DFT results

When Zr-site Cd in orthorhombic O2Zr (Pca21, orthorhombic) (12.5% Cd doping) is calculated with mTASK, the theoretical widest DOS gap near the Fermi level EF is 4.385 eV and the theoretical gap between the highest occupied and lowest unoccupied levels is 0.442 eV. In experiments on undoped O2Zr (P21/c), the band gap is 5.5 eV.
We ran evGW0@r2SCAN on Ge-site Pb in post-perovskite GeMgO3 (1/6 substitution) and found that its theoretical widest DOS gap near the Fermi level EF is 4.213 eV and its theoretical gap between the highest occupied and lowest unoccupied levels is 4.213 eV. As measured, undoped GeMgO3 (Pbca) has an optical gap of 5.68 eV (polycrystal, 295 K, diffuse reflectance).